Q: What does PBE give for calcite CaCO3?
A: The electron effective mass is 1.81 electron masses.

Q: What does PBEsol give for monoclinic GeSi2N4 in P2_1/m, No. 11 ((001) biaxial strain, ε_∥ = +2%, ε_⊥ = 0)?
A: The electron effective mass is 0.41 electron masses.

Task: estimate the PBEsol result for forsterite (Mg2SiO4).
Answer: theoretical smallest direct gap 4.751 eV
When it is measured, the band gap is 8.8 eV (forsterite, olivine, approximate).

Q: What does LDA give for monoclinic Pt2CdCoO4 in P2/m, No. 10?
A: The theoretical band gap is 0.0 eV.

Q: What does PBE give for orthorhombic W5Mo in Cmmm, No. 65 (-3% strain applied along the [100] axis) (remark: doubtful: the k-mesh, or the interpolation on it, may be too coarse)?
A: The density of states within about 0.2 eV of the Fermi level is 0.517 states/eV per atom.

Task: estimate the PET-OMAD-S (machine-learned potential) result for w-BN in P6_3mc, No. 186 ((0001) biaxial strain, ε_∥ = +1.5%, ε_⊥ = 0).
Answer: energy relative to the unstrained cell 8.267 meV/atom and mean in-plane stress, positive in tension 14.48 GPa

Q: What does PBE give for monoclinic NiWO4 in P2/c, No. 13 ((100) biaxial strain, ε = -2%)?
A: The largest spin moment on one atom is 1.542 μB.
In the lab, unstrained NiWO4 (P2/c) shows an ordered moment of 2.25 μB (single crystal, for Ni, single-crystal neutron diffraction).

Q: What does r2SCAN give for monoclinic Ag4CuInSn2 in Pm, No. 6 ((010) biaxial strain, ε = -1%)?
A: The lattice constant a is 5.772 Å, the lattice constant b is 4.602 Å, the lattice constant c is 5.819 Å, the density is 9.103 g/cm³, the mean distance to the nearest neighbour is 2.777 Å and the shortest distance from Cu to its first shell of neighbours is 2.684 Å.

Task: estimate the PBEsol result for tetragonal FeIr3Ni3Ge in P4mm, No. 99 (remark: not the ground state).
Answer: magnetic moment 0.4 μB per atom

Task: estimate the PBEsol result for Heusler TiFe2Sn in Fm-3m, No. 225 ((001) biaxial strain, ε = -2.4%).
Answer: lowest optical phonon at the zone centre (negative if imaginary) 223.5 cm⁻¹

Task: estimate the PBE0 result for rhombohedral Al5Sb4Bi in R3m, No. 160.
Answer: theoretical band gap 1.9 eV

Task: estimate the PBE+U result for K3NiO3 in C2/m.
Answer: volume 18 Å³ per atom

Q: What does PBEsol give for orthorhombic SrCuOS in Pmmm, No. 47?
A: The volume is 18 Å³ per atom.

Q: What does PBE0@PBE give for a 2D slab of BiSbSe2Te (biaxially strained in plane by +1%)?
A: The theoretical band gap is 1.9 eV.

Q: What does PBEsol give for hexagonal Pt6PbSi2 in P-62m, No. 189?
A: The volume is 16 Å³ per atom.

Task: estimate the PBEsol result for rhombohedral GaAlPSb in R3m, No. 160.
Answer: bulk modulus 66 GPa